## antifluorite sodium telluride, +2.4% [111] uniaxial strain
SCAN results
calculated smallest direct gap: 2.570 eV

## trigonal selenium
PBE+D3(BJ) results
remark: doubtful: it relaxed to a cell whose proportions differ from the given one's by over 8%
bulk modulus: 28 GPa
experiment: bulk modulus = 7.9 GPa (298 K, isothermal, crystalline)

## orthorhombic W2PtNi [Pmmm, #47], (001) in-plane biaxial strain of +1.5%, no out-of-plane cell relaxation
DFT (PBE) results
lowest optical phonon at the zone centre (negative if imaginary): 73.69 cm⁻¹

## monoclinic Pb2STe [C2, #5]
DFT (PBEsol) results
formation energy: -0.42 eV per atom

## nickel
DFT (LDA) results
density of states within about 0.2 eV of the Fermi level: 1.589 states/eV per atom
mean Fermi velocity: 2.997 10⁵ m/s
spin polarisation near the Fermi level: -79.73 %
largest spin moment on one atom: 0.642 μB
experiment: ordered moment = 0.62 μB (for Ni, neutron scattering)

## orthorhombic IrCo5 [Amm2, #38], -2% biaxial strain parallel to (100)
SevenNet-l3i5 (machine-learned potential) results
energy relative to the unstrained cell: 12.70 meV/atom
mean in-plane stress, positive in tension: -9.164 GPa

## tetragonal ScSn2VO6 [P4/mmm, #123]
PET-OMat-S (machine-learned potential) results
volume: 12.8 Å³ per atom

## rhombohedral MgPbN2 [R-3m, #166]
PBE0@PBE results
calculated band gap: 1.54 eV

## tetragonal HfZrC2 [P4/mmm, #123], -1.5% [100] uniaxial strain
DFT (PBE) results
volume: 12.7 Å³ per atom

## trigonal NiAl2 [P-3m1, #164]
DFT (PBE) results
density of states within about 0.2 eV of the Fermi level: 0.427 states/eV per atom

## cubic SrVO3, at 12 gigapascals
PBE+U results
remark: doubtful
net magnetic moment: 0.20 μB per atom

## tetragonal Ta5Nb5Si6 [I-4, #82], (001) in-plane biaxial strain of +2.4%, no out-of-plane cell relaxation
AM05 results
density of states within about 0.4 eV of the Fermi level: 0.420 states/eV per atom

## trigonal HfNbMo2C2 [P3m1, #156]
WC results
volume: 13.5 Å³ per atom

## monoclinic H2CdGeO4 [Pm, #6], +1% biaxial strain parallel to (001)
HSE06@PBE results
calculated band gap: 2.95 eV

## α-aluminum oxide
DFT (PBEsol) results
lattice constant a: 4.775 Å
lattice constant c: 13.01 Å
density: 3.954 g/cm³
mean distance to the nearest neighbour: 1.862 Å
shortest distance from O to its first shell of neighbours: 1.862 Å
longest distance from O to its first shell of neighbours: 1.974 Å
experiment: a = 4.76, c = 12.991 Å (hexagonal, single crystal), density = 3.9 g/cm³ (Dupont fibre)

## trigonal Nb6CN2 [P-3m1, #164]
MACE-MPA-0 (machine-learned potential) results
volume: 13.8 Å³ per atom